When PbSiGe2(010) [Cm, no. 8] (8.4-Å-thick slab) is calculated with PBE (remark: doubtful), the density of states within about 0.2 eV of the Fermi energy is 0.208 states/eV per atom.
We ran PBEsol on a (010)-oriented surface of YSc2N3 (yttrium scandium nitride) [Immm, no. 71] (9.3-Å-thick slab) and found that its valence band maximum below the vacuum level is 3.4 eV.
When neutral interstitial Sb in pyrite-type palladium diantimonide (supercell of 24 atoms) is calculated with optB88-vdW, the density of states within about 0.4 eV of the Fermi energy is 0.398 states/eV per atom.
When a (100) film of NiSi (about 10 Å thick, with Al for the outermost Si) is calculated with LDA, the work function φ is 4.3 eV.
We ran PBEsol on NaLiY2Se4 (sodium lithium yttrium selenide) [C2/m, no. 12] and found that its a-axis length is 13.46 Å, its b is 4.051 Å, its c-axis lattice parameter is 7.016 Å, its ρ is 4.612 g cm⁻³, its mean distance to the closest neighbouring atom is 2.845 Å and its conventional unit cell angle β is 99.86 deg.
When MoSi2-type ZnTi2(001) (21.4-Å-thick slab) is calculated with PBE, the work function φ is 4.0 eV.
We ran HSE06@PBE on an ultrathin sheet of Sb2SeTe2 [R3m, no. 160] (thickness 1 layer) (remark: doubtful) and found that its E_vac − E_CBM is 3.8 eV.
We ran PBE0@PBE on AlNaSSe(11-20) [R3m, no. 160] (9.0-Å-thick slab) and found that its E_vac − E_CBM is 2.2 eV.
When the (111) surface of fluorite-type CoSi2 [Fm-3m] (12.3 Å film) is calculated with PBEsol, the surface energy is 1.7 J/m2.
When an ultrathin sheet of NbMoSe4 (niobium molybdenum selenide) [Pmma, no. 51] (2L) is calculated with r2SCAN+D3(BJ)-ATM, the computed band gap is 0.0 eV.
When Nb2AsP(010) [Imm2, no. 44] (3.4-Å-thick slab) is calculated with PBE, the surface energy is 1.8 J/m2.
We ran PBE on In2AlGaS6 (indium aluminum gallium sulfide) [R3, no. 146] and found that its directionally averaged hole effective mass (harmonic mean) is 0.650 m_e.
When N incorporated on the C sublattice (site 6 of 6) in SnSi5C6 [P3m1, no. 156] (x_N = 16.7%) is calculated with HSE06 (remark: doubtful: the moment doesn't fit the electron count, so bands are partly filled on this k-mesh), the computed largest energy gap near the Fermi level is 0.996 eV, the computed gap between the highest occupied and lowest unoccupied levels is 0.000 eV, the cell spin magnetic moment is 0.889 Bohr magnetons and the largest single-site spin moment (m_max) is 0.195 Bohr magnetons.
When MgZn4O5 [I-4] is calculated with r2SCAN, the computed lowest direct bandgap is 1.676 eV. When Zn0.8Mg0.2O (alloy, Fm-3m) is measured, the smallest direct gap is 4.73 eV (film, abstract says band gap).
We ran PBEsol on Cu6ZnGe (copper zinc germanide) [P-6m2, no. 187] and found that its a-axis length is 5.148 Å and its c-axis lattice parameter is 4.182 Å.
When a neutral Si vacancy (next to 1 C) in Si3CGe2 [P3m1] (24-atom cell, from the pure elements) is calculated with PBEsol, the defect formation energy is 1.6 eV.
We ran LDA on Si2CGe(11-20) [R3m, no. 160] (5.0-Å-thick slab) and found that its density of states within about 0.2 eV of the Fermi energy is 0.301 states/eV per atom.
We ran r2SCAN on the (010) surface of FeB-type LaSi [Pnma] (7.9 Å film) and found that its density of states within about 0.2 eV of the Fermi energy is 0.609 states/eV per atom.
When a (11-20)-oriented surface of PdHfO3 (palladium hafnium oxide) [R-3, no. 148] (11.0-Å-thick slab) is calculated with PBE (remark: doubtful: the cells may differ in a second way, such as a distortion that only some of them made, so their differences needn't come from the stated change), the computed band gap is 0.5 eV.
We ran PET-OMat-S (machine-learned potential) on Ga4Li4SiGe3 [P-43m, no. 215] and found that its formation enthalpy is -0.2 eV per atom.
We ran r2SCAN on Ga3AlP4 [P-4m2] and found that its a-axis length is 3.863 Å and its c-axis lattice parameter is 10.90 Å.
We ran PBEsol on a neutral Ru vacancy in intermetallic RuCuAl4 [R-3m, no. 166] (24-site supercell, all Δμ = 0 relative to the elemental phases) and found that its defect formation energy is 1.5 eV.
When romarchite (stannous oxide) is calculated with PBE+D3(BJ), the volume is 17 A^3/atom. When it is measured, the volume is 18.13 Å³/atom (296 K, diffraction).
We ran PBE on GeSi5(100) [Imm2, no. 44] (5.8 Å film with H-terminated surfaces) and found that its surface formation energy with respect to the bulk and H2 molecules is 0.134 J/m2.